FeGeSi3 (space group Pnma) by DFT (PBE) -> cell length a 6.823 Å, unit-cell parameter b 8.251 Å, c-axis lattice parameter 5.444 Å
LuAP (space group I4/mcm, #140) by DFT (PBE) (remark: doubtful) -> computed Eg 4.16 eV
KTaO3 (space group Pm-3m), -3% uniaxial strain along [111] by rVV10 -> volume per atom 12.9 Å^3/atom; vs measured: unstrained KTaO3 (Pm-3m): volume = 12.69 Å³/atom (298 K, diffraction)
VSnSe4, free-standing 2D crystal by DFT (PBEsol) -> WF 5.42 eV
Al2SiO5 (space group C2/c) by PET-MAD-S 1.6+D3(BJ) (machine-learned potential) -> volume per atom 8.4 Å^3/atom; vs measured: Al2SiO5 (P-1): volume = 9.19 Å³/atom (diffraction)
vacancy-ordered double perovskite cesium hexachlorostannate(IV), -2% biaxial strain in the (001) plane by HSE06@PBE -> computed Eg 3.86 eV; vs measured: unstrained Cs2SnCl6 (Fm-3m): optical gap = 4.66 eV (diffuse reflectance)
cubic PbTiO3 (space group Pm-3m), on the lattice of BaTiO3 by DFT (PBE) -> computed Eg 1.68 eV
TiGeSi2O8 (space group Immm), +2% biaxial strain in the (100) plane, other dimensions held by r2SCAN meta-GGA (remark: doubtful) -> E_strain 11.14 meV per atom
MnTaS4 (space group P-6m2, #187), at 0.5 GPa by rev-vdW-DF2 -> cell length a 3.213 Å, c-axis lattice parameter 11.74 Å, theoretical density 5.762 g/cm3, nearest-neighbor distance averaged over all atoms 2.379 Å, average nearest-neighbor distance at the 6-coordinate Mn site 2.306 Å
Cd2Co3O5 (space group I-4m2, #119) by PET-OMat-S (machine-learned potential) -> K0 112 GPa
HfTaN2 (space group Amm2, #38), +3% uniaxial strain along [001] by DFT (PBEsol) -> maximum distance from Hf to its first-shell neighbors 2.290 Å, average transverse strain -0.664 %
V6SiAs (space group Pm-3), -0.5% uniaxial strain along [001] by DFT (PBE) -> volume per atom 13.1 Å^3/atom
ordered Hf0.2Zr0.8O2 (space group I4/m, #87), +1% biaxial strain in the (100) plane by SevenNet-l3i5 (machine-learned potential) -> lowest q = 0 optical phonon frequency ν_opt (minus sign if imaginary) 62.87 cm⁻¹
Hf4GeAlC2 (space group P-6m2) by DFT (PBE) -> D(E) averaged from about 0.2 eV below to about 0.2 eV above EF 0.365 states/eV per atom
HfNb3N4 (space group R-3m), at 8 GPa by DFT (PBEsol) -> relative volume change -2.350 %
Pd3Ni3GeSi2 (space group P-6, #174) by r2SCAN meta-GGA -> D(E) averaged from about 0.2 eV below to about 0.2 eV above EF 0.249 states/eV per atom
ordered PbS0.25Se0.25Te0.5 (space group R3m, #160) by rVV10 -> electron effective mass 0.12 m_0
Ti3TaNb2C6 (space group P-6m2, #187) by DFT (PBEsol) -> E_f -0.10 eV/atom
Y2AuAgSb4 (space group P-4m2, #115) by r2SCAN meta-GGA -> volume per atom 24.4 Å^3/atom
ZnTe (space group P6422), +2.25% biaxial strain in the (0001) plane by DFT (PBEsol) -> strain along the (0001) plane normal -1.925 %
A15 V3Si (space group Pm-3n), -0.5% biaxial strain in the (111) plane by DFT (PBEsol) -> volume per atom 12.5 Å^3/atom; vs measured: unstrained V3Si (Pm-3n): volume = 13.24 Å³/atom (diffraction)
HfZrN2 (space group C2/m), -2.4% uniaxial strain along [010] by DFT (PBE) -> cell length a 10.45 Å, unit-cell parameter b 3.256 Å, c-axis lattice parameter 5.640 Å, theoretical density 10.46 g/cm3, nearest-neighbor distance averaged over all atoms 2.251 Å, minimum first-shell coordination distance d_min of Zr 2.270 Å
HfSn2O6 (space group P-3m1) by DFT (PBEsol) -> theoretical density 8.690 g/cm3, nearest-neighbor distance averaged over all atoms 2.176 Å, cell length a 3.528 Å, c-axis lattice parameter 9.075 Å, average nearest-neighbor distance at the 8-coordinate Sn site 2.203 Å
ScBi2AlO6 (space group R3, #146), +3% biaxial strain in the (0001) plane by DFT (PBEsol) -> volume per atom 12.7 Å^3/atom